PET-MAD-S 1.6 (machine-learned potential) run on Cs₂CdPbBr₆ (Fm3̄m) finished: Hill shear modulus = 10.37 GPa, aggregate Young's modulus Y (VRH) = 27.17 GPa, elastic stiffness coefficient c11 = 46.40 GPa, elastic stiffness coefficient c12 = 12.64 GPa, elastic stiffness coefficient c44 = 7.40 GPa, Voigt-Reuss-Hill Poisson ratio ν_VRH = 0.310
PET-OMat-S (machine-learned potential) run on MgHgSeTe (P3m1) finished: Hill shear modulus = 13.77 GPa, aggregate Young's modulus Y (VRH) = 36.79 GPa, elastic stiffness coefficient c11 = 60.15 GPa, elastic stiffness coefficient c12 = 33.01 GPa, elastic stiffness coefficient c13 = 22.64 GPa, elastic stiffness coefficient c33 = 60.21 GPa
SevenNet-l3i5 (machine-learned potential) run on Y₂AsPSe₈ (I4̄m2) finished: Hill shear modulus = 11.35 GPa, aggregate Young's modulus Y (VRH) = 30.71 GPa, elastic stiffness coefficient c11 = 44.28 GPa, elastic stiffness coefficient c12 = 17.46 GPa, elastic stiffness coefficient c13 = 33.49 GPa, elastic stiffness coefficient c33 = 91.75 GPa
MACE-MPA-0 (machine-learned potential) run on Zr₃Ti₃CrN₇ (Cm) finished: Hill shear modulus = 115.0 GPa, aggregate Young's modulus Y (VRH) = 296.7 GPa, Voigt-Reuss-Hill Poisson ratio ν_VRH = 0.289, vL (polycrystal) = 7.857 km/s, transverse sound velocity vt of the polycrystalline aggregate = 4.276 km/s, θD^el = 644.5 K
CHGNet 0.3.0 (machine-learned potential) run on gamma′-Ni₃Ga finished: Hill shear modulus = 34.61 GPa, aggregate Young's modulus Y (VRH) = 97.46 GPa, elastic stiffness coefficient c11 = 200.3 GPa, elastic stiffness coefficient c12 = 164.1 GPa, elastic stiffness coefficient c44 = 53.39 GPa, Voigt-Reuss-Hill Poisson ratio ν_VRH = 0.408; vs expt.: C11 = 191.1 GPa (rectangular parallelepiped resonance), C12 = 123.2 GPa (rectangular parallelepiped resonance), C44 = 107.5 GPa (rectangular parallelepiped resonance)
DFT-PBEsol run on In3GaAs4 (Pmm2) finished: Hill shear modulus = 28.68 GPa, aggregate Young's modulus Y (VRH) = 73.90 GPa, Voigt-Reuss-Hill Poisson ratio ν_VRH = 0.288, Vickers hardness HV from an empirical formula = 4.330 GPa, vL (polycrystal) = 4.177 km/s, transverse sound velocity vt of the polycrystalline aggregate = 2.277 km/s
PET-OMat-S+D3(BJ) (machine-learned potential) run on TiSiC₂ (R3m) finished: Hill shear modulus = 64.48 GPa, aggregate Young's modulus Y (VRH) = 172.9 GPa, elastic stiffness coefficient c11 = 327.6 GPa, elastic stiffness coefficient c12 = 108.7 GPa, elastic stiffness coefficient c13 = 96.69 GPa, elastic stiffness coefficient c33 = 366.7 GPa
DFT-PBEsol run on ZnHg₂STe₂ (P3m1) finished: Hill shear modulus = 16.21 GPa, aggregate Young's modulus Y (VRH) = 43.76 GPa, elastic stiffness coefficient c11 = 74.03 GPa, elastic stiffness coefficient c12 = 36.01 GPa, elastic stiffness coefficient c13 = 33.17 GPa, elastic stiffness coefficient c33 = 86.13 GPa
MACE-MPA-0 (machine-learned potential) run on Cd3HgZnS5 (Cm) finished: Hill shear modulus = 17.11 GPa, aggregate Young's modulus Y (VRH) = 46.32 GPa, Voigt-Reuss-Hill Poisson ratio ν_VRH = 0.354, vL (polycrystal) = 3.869 km/s, transverse sound velocity vt of the polycrystalline aggregate = 1.841 km/s, θD^el = 210.5 K
MACE-MPA-0 (machine-learned potential) run on Ir2Co5Ni (C2/m) finished: Hill shear modulus = 129.6 GPa, aggregate Young's modulus Y (VRH) = 328.9 GPa, Voigt-Reuss-Hill Poisson ratio ν_VRH = 0.269, vL (polycrystal) = 5.680 km/s, transverse sound velocity vt of the polycrystalline aggregate = 3.195 km/s, θD^el = 461.5 K
MACE-MPA-0 (machine-learned potential) run on Mg₂HfSiO₆ (R3) finished: Hill shear modulus = 87.66 GPa, aggregate Young's modulus Y (VRH) = 219.7 GPa, elastic stiffness coefficient c11 = 319.2 GPa, elastic stiffness coefficient c12 = 116.8 GPa, elastic stiffness coefficient c13 = 63.50 GPa, elastic stiffness coefficient c33 = 236.1 GPa
MACE-MPA-0 (machine-learned potential) run on CoPtNi₆ (P4/mmm) finished: Hill shear modulus = 100.1 GPa, aggregate Young's modulus Y (VRH) = 261.0 GPa, elastic stiffness coefficient c11 = 309.5 GPa, elastic stiffness coefficient c12 = 179.9 GPa, elastic stiffness coefficient c13 = 176.6 GPa, elastic stiffness coefficient c33 = 309.7 GPa
PET-MAD-S 1.6 (machine-learned potential) run on B1 GaAs finished: Hill shear modulus = 35.60 GPa, aggregate Young's modulus Y (VRH) = 93.23 GPa, elastic stiffness coefficient c11 = 165.6 GPa, elastic stiffness coefficient c12 = 39.51 GPa, elastic stiffness coefficient c44 = 23.81 GPa, Voigt-Reuss-Hill Poisson ratio ν_VRH = 0.309; vs expt.: GaAs (F-43m): shear modulus = 46.6 GPa, Young's modulus = 119 GPa (single crystal), Poisson's ratio = 0.24
rigid-ion Morse (force field) run on Ba₃Sn₂O₇ (I4/mmm) finished: Hill shear modulus = 58.53 GPa, aggregate Young's modulus Y (VRH) = 150.6 GPa, highest zone-center phonon frequency of the computed cell = 809.1 cm⁻¹, Voigt-Reuss-Hill Poisson ratio ν_VRH = 0.286, vL (polycrystal) = 5.346 km/s, transverse sound velocity vt of the polycrystalline aggregate = 2.926 km/s
MACE-MPA-0+D3(BJ) (machine-learned potential) run on Ga₆P₃As₂Sb (P1) finished: Hill shear modulus = 38.93 GPa, aggregate Young's modulus Y (VRH) = 99.84 GPa, Voigt-Reuss-Hill Poisson ratio ν_VRH = 0.282, Vickers hardness HV from an empirical formula = 5.879 GPa, vL (polycrystal) = 5.139 km/s, transverse sound velocity vt of the polycrystalline aggregate = 2.831 km/s
rigid-ion Morse (force field) run on ordered Si₀.₇₅Ge₀.₂₅O₂ (Cmmm) finished: Hill shear modulus = 149.5 GPa, aggregate Young's modulus Y (VRH) = 383.7 GPa, Voigt-Reuss-Hill Poisson ratio ν_VRH = 0.284, vL (polycrystal) = 10.40 km/s, transverse sound velocity vt of the polycrystalline aggregate = 5.715 km/s, θD^el = 925.2 K